Computed values

cubic Bi1 Fe6 Y12 (Im3̄)
functional: DFT-r2SCAN
formation energy: 0.0 eV per atom

MoPt2-type VPt2 (Immm)
functional: DFT-r2SCAN
formation energy: -0.6 eV per atom
experiment: formation enthalpy = -111.6 kJ/mol (direct synthesis calorimetry at 1473 K)

Rb3TlRu2O8 (P-3m1)
functional: DFT-r2SCAN
formation energy: -1.3 eV per atom

rhombohedral elemental ruthenium (R3̄m)
functional: DFT-r2SCAN
formation energy: 0.0 eV per atom

Sr2ScNi9 (R-3m)
functional: DFT-r2SCAN
formation energy: -0.1 eV per atom

monoclinic Ca3 Ga2 Zn4 (C2/m)
functional: DFT-r2SCAN
formation energy: -0.4 eV per atom

hexagonal Co3 Ga2 Y1 (P6̄2m)
functional: DFT-r2SCAN
formation energy: -0.3 eV per atom

orthorhombic B4 Ba2 Ir5 (Fmmm)
functional: DFT-r2SCAN
formation energy: -0.5 eV per atom

cubic Rh4 Sr1 Y1 (F4̄3m)
functional: DFT-r2SCAN
formation energy: -0.5 eV per atom

tetragonal Ag1 Ba2 Pt4 Sb3 (P4̄m2)
functional: DFT-r2SCAN
formation energy: -0.8 eV per atom

Mg4Zn3Ga4 (P2/m)
functional: DFT-r2SCAN
formation energy: -0.1 eV per atom

tetragonal Pb4 Tl3 (I4/mmm)
functional: DFT-r2SCAN
formation energy: 0.0 eV per atom

Na3Np4O12 (R-3)
functional: r2SCAN+U
formation energy: -2.9 eV per atom

tetragonal Ca1 In6 Ni4 (I4̄2m)
functional: DFT-r2SCAN
formation energy: -0.3 eV per atom

triclinic Co2 O5 Sr2 (P1)
functional: r2SCAN+U
formation energy: -2.1 eV per atom

cubic Cr1 Ge1 Ru1 V1 (F4̄3m)
functional: DFT-r2SCAN
formation energy: -0.3 eV per atom

orthorhombic Ni3 Sc2 Si4 (Cmce)
functional: DFT-r2SCAN
formation energy: -0.8 eV per atom

cubic Br3 Si1 Tb3 (I4₁32)
functional: r2SCAN+rVV10
formation energy: -1.6 eV per atom

monoclinic La4 Ni2 Zn3 (C2/m)
functional: DFT-r2SCAN
formation energy: -0.3 eV per atom

rhombohedral Na4 Pa1 Sc3 Se8 (R3̄m)
functional: DFT-r2SCAN
formation energy: -1.7 eV per atom

Ba6Au3Ge (P21/m)
functional: DFT-r2SCAN
formation energy: -0.6 eV per atom

tetragonal Al1 Fe5 Zn2 (I4/mmm)
functional: DFT-r2SCAN
formation energy: -0.1 eV per atom

orthorhombic As2 Si2 Ti5 (Cmce)
functional: DFT-r2SCAN
formation energy: -1.0 eV per atom

tetragonal Ir2 Sn1 Zn1 (I4/mmm)
functional: DFT-r2SCAN
formation energy: -0.2 eV per atom